| Crystal | Symmetry | Case | Theory | Result | experimental value |
|---|---|---|---|---|---|
| Ag6CuLiO4 | I222, #23 | - | MACE-MPA-0 (machine-learned potential) | θD from elastic constants 222.6 K | - |
| Sc2YLaO6 | I-42m, #121 | - | PBEsol | electron effective mass 0.97 mₑ | - |
| Al3InN4 | P-43m | neutral N vacancy, 32-atom cell | PBE | average outward relaxation of the first-neighbor shell around the defect 0.013 Å; maximum host-atom displacement 0.418 Å | - |
| ReNbSi | P-62m, #189 | - | PBEsol | calculated energy band gap 0.00 eV | ReNbSi (Ima2): band gap 0 eV (a metal, no gap) |